According to HSE, Sc2SiS (I41/amd) has a calculated band gap of 0.00 eV.
At the r2SCAN+rVV10 level, KCu₂NbSe₄ (potassium copper niobium selenide) (Ama2) shows a volume of 25.3 Å³/atom. In experiments on it, the volume is 25.42 Å³/atom (diffraction).
At the r2SCAN, from the Fermi surface level, Sc3OsC4 (Immm) shows a mean plasma frequency of 3.55 eV.
According to r2SCAN, with independent particles, YZr₂N₃ (yttrium zirconium nitride) (P3̄m1) has a film's extinction coefficient k at 365 nm of 0.51 and a film's refractive index n at 365 nm of 1.82.